Calculated properties

Calculations on η-AuSn4 (Ccce) (+3% uniaxial strain along [010]) with WC yield a density of states within about 0.2 eV of the Fermi level of 0.460 states/eV per atom. Calculations on VRh (Cmmm) (-3% biaxial strain in the (001) plane, other dimensions held) with MGGAC yield a density of states within about 0.2 eV of the Fermi level of 0.489 states/eV per atom and a mean Fermi velocity of 3.577 10⁵ m/s. Calculations on MgY2Se4 (Fmm2) with GGA-PBEsol (remark: doubtful: a label or description may not fit the structure that was computed) yield an energy relative to the I-4 order of -199.6 meV/atom. As measured, HgS (F-43m) has a volume of 25.05 Å³/atom (diffraction). With r²SCAN+SOC, we obtain for HgS (P3m1) a volume of 25.8 Å³ per atom. Calculations on BaVF6 (R-3) with r²SCAN yield a magnetic moment of 0.12 μB per atom. Calculations on P4Se2S3 (No. 15) (on the lattice of As4Se2S3) with r²SCAN+rVV10 yield an onset of strong absorption (10 per μm) of 1.582 eV, a reflectance at 589 nm of 27.69 %, a refractive index at 589 nm of 3.045, a refractive index at 193 nm of 2.052 and an extinction coefficient at 193 nm of 1.419. Calculations on CsTl2NbTe4 (No. 121) with HSE06 yield a density of 5.760 g/cm³, a mean distance to the nearest neighbour of 2.963 Å, a lattice constant a of 8.396 Å, a lattice constant c of 9.366 Å and a mean distance from the Te site to its first shell of neighbours of 2.603 Å. With GGA-PBEsol, we obtain for Fe5CoNi (No. 160) (+3% biaxial strain in the (10-10) plane) (remark: doubtful: the cells may differ in a second way, such as a distortion that only some of them made, so their differences needn't come from the stated change) a density of 8.881 g/cm³, a mean distance to the nearest neighbour of 2.418 Å, a shortest distance from Co to its first shell of neighbours of 2.418 Å, a longest distance from Co to its first shell of neighbours of 2.515 Å and a strain normal to the (10-10) plane of -1.401 %. Measurements on PbSnO3 (Fd-3m) find a band gap of 2.8 eV (powder, UV-vis diffuse reflectance). Calculations on lead metastannate (No. 140) with r²SCAN yield a computed smallest direct gap of 2.708 eV. Calculations on CsKTl2Se4 (I4) with PET-MAD-S 1.6+D3(BJ) (machine-learned potential) yield a volume of 31.4 Å³ per atom. With r²SCAN0, we obtain for Ga7AlS8 (No. 156) (+2% biaxial strain in the (0001) plane) a computed smallest direct gap of 3.251 eV. Calculations on NbMo6 (No. 166) (+1.2% biaxial strain in the (0001) plane) with r²SCAN yield a strain normal to the (0001) plane of -1.138 %.